First-principles data

## HgZnS2 (Cm), +0.8% biaxial strain in the (001) plane
Stillinger-Weber (force field) results
total energy per atom referenced to zero strain: 0.877 meV atom⁻¹
average in-plane normal stress (+ tensile, − compressive): 0.779 GPa

## iron diboride (Pnma), -1% biaxial strain in the (010) plane
BLYP results
computed band gap: 0.41 eV

## Ni4GeSi3 (R3)
PBE results
bulk modulus B: 161 GPa

## Re4S3Se4Te (Pm)
rev-vdW-DF2 results
ΔHf: -0.25 eV/atom

## Cd2HgS2Se (P3m1), -0.8% biaxial strain in the (0001) plane
r²SCAN results
total energy per atom referenced to zero strain: 1.125 meV atom⁻¹
average in-plane normal stress (+ tensile, − compressive): -0.726 GPa

## Mn2CoNiP2 (P21/m)
PBEsol results
length of lattice vector a: 5.779 Å
cell parameter along the b axis: 3.410 Å
unit-cell parameter c: 6.618 Å
crystal density: 7.370 g/cm3
mean nearest-neighbour (NN) spacing: 2.219 Å
β (conventional cell): 90.44 °

## L12 VPd3
PBEsol results
remark: not the ground state
D(E) averaged from about 0.2 eV below to about 0.2 eV above EF: 1.208 states/eV per atom
average Fermi velocity: 2.185 10⁵ m/s
spin polarisation of the electronic states near the Fermi level: 89.20 %
largest on-site spin moment: 1.358 μB

## In2Ga2SbAs3 (R3m)
GFN1-xTB (tight binding) results
cell volume per atom: 26.6 Å^3/atom

## CdSb4Te7 (P-3m1)
LDA results
cell volume per atom: 30.5 Å^3/atom

## ZrWSiN (R3m)
r²SCAN results
D(E) averaged from about 0.2 eV below to about 0.2 eV above EF: 0.593 states/eV per atom
average Fermi velocity: 3.530 10⁵ m/s

## lanthanum aluminum germanide (I41md)
r²SCAN results
cell volume per atom: 23.6 Å^3/atom
measured: volume = 23.23 Å³/atom (diffraction)

## GeSiN2O (Cm), -1.5% biaxial strain in the (100) plane
PBEsol results
length of lattice vector a: 10.19 Å
cell parameter along the b axis: 2.939 Å
unit-cell parameter c: 4.708 Å
crystal density: 3.825 g/cm3
mean nearest-neighbour (NN) spacing: 1.701 Å
shortest Ge nearest-neighbour distance: 1.767 Å